| crystal | space group | case | method | remark | result | measured |
|---|---|---|---|---|---|---|
| C4TaV2W | No. 12 | same cell size and shape as ZrWV2C4 | HSE06 | - | theoretical band-gap energy 0.00 eV | - |
| C14H12N2O4 | P-1 | at 3 GPa | r2SCAN+D3(BJ) | - | maximum distance from H to its first-shell neighbors 1.096 Å; (V − V0)/V0 -14.97 % | - |
| tantalum ditelluride (TaTe2) | No. 205 | - | rVV10 | - | V/N 27.9 Å³ per atom | TaTe2 (C2/m): volume 26.32 Å³/atom (diffraction) |
| Be2STe3Zn2 | No. 25 | - | r2SCAN | - | effective mass of electrons 0.33 m₀ | - |
| Cd3Y4Fe2 | P2/m | - | MACE-MPA-0 (machine-learned potential) | - | modulus of rigidity (Hill average) 24.86 GPa; Hill-averaged Young's modulus 64.11 GPa; Voigt-Reuss-Hill Poisson ratio ν_VRH 0.289; vL (polycrystal) 3.665 km s⁻¹; vt (polycrystal) 1.995 km s⁻¹; θD from elastic constants 230.5 K | - |
| Cl5STl2V | No. 107 | - | BLYP | - | harmonic average of the effective mass of holes over crystal directions 2.258 m₀ | - |
| GaN4SbSi | No. 146 | - | PET-MAD-S 1.6 (machine-learned potential) | - | formation energy per atom -0.10 eV atom⁻¹ | - |
| Cu4Hf2STe5 | No. 8 | - | SCAN+rVV10 | - | effective mass of electrons 1.29 m₀ | - |
| CoIr2Ni3Pd2Si4 | No. 42 | - | MGGAC | - | theoretical band-gap energy 0.00 eV | - |
| AsSbTe3 | No. 11 | - | PET-OMat-S (machine-learned potential) | without LO-TO splitting | highest Γ-point phonon frequency 190 cm^-1 | - |
| NSiTi2 | No. 166 | - | PBEsol | - | lowest optical phonon frequency at Γ (imaginary shown as negative) 179.8 cm^-1 | - |
| lithium orthothiostannate (Li4SnS4) | No. 121 | - | r2SCAN | without LO-TO splitting | highest Γ-point phonon frequency 407 cm^-1 | - |
| Mg4ZnS5 | R3m | +0.75% uniaxial strain along [11-20] | PBEsol | - | harmonic average of the effective mass of holes over crystal directions 0.663 m₀; E_strain 0.214 meV atom⁻¹; uniaxial stress σ (positive in tension) 0.426 GPa | - |
| WMo2S6 | - | sheet, +1.5% biaxial strain in its plane | r2SCAN | - | harmonic average of the effective mass of holes over crystal directions 2.334 m₀; E_strain 7.225 meV atom⁻¹; average in-plane stress σ2D (+ tensile, − compressive) 2.560 N/m | - |
| B2FePd | No. 74 | - | LDA | doubtful: it includes the strain energy of another functional's geometry | formation energy per atom -0.19 eV atom⁻¹ | - |
| BaCaGeS4 | No. 11 | -3% axial strain in the [100] direction | AM05 | - | theoretical band-gap energy 2.48 eV | - |
| Bi2O7Sr2 | No. 12 | - | SevenNet-0 (machine-learned potential) | - | formation energy per atom -1.60 eV atom⁻¹ | - |
| hexabromodisilane (SiBr3) | No. 148 | - | PET-OMAD-S+D3(BJ) (machine-learned potential) | - | V/N 30.4 Å³ per atom | SiBr3 (C2/m): volume 33.76 Å³/atom (173 K, diffraction) |
| AsCa4ClSe2 | No. 139 | - | LDA | - | modulus of rigidity (Hill average) 33.99 GPa; Hill-averaged Young's modulus 84.02 GPa; c11 132.7 GPa; c12 17.93 GPa; c13 18.63 GPa | - |
| ReSe4W | No. 164 | - | rev-vdW-DF2 | - | V/N 20.3 Å³ per atom | - |
| C3Se8 | No. 2 | at 1 GPa | Hartree-Fock | - | theoretical band-gap energy 7.35 eV | - |
| GaIn3P4 | No. 38 | (001) biaxial strain, ε∥ = +2.25%, ε⊥ = 0 | GLLB-SC | - | harmonic average of the effective mass of holes over crystal directions 0.191 m₀ | - |
| NpNi2 | R-3m | +1% uniaxial strain along [0001] | PBEsol | - | V/N 13.9 Å³ per atom | unstrained NpNi2 (Fd-3m): volume 14.90 Å³/atom (diffraction) |
| Au8Zn2Tl | C2/m | - | PET-MAD-S 1.6 (machine-learned potential) | doubtful: it relaxed to a cell whose proportions differ from the given one's by over 8% | incompressibility 96 GPa | - |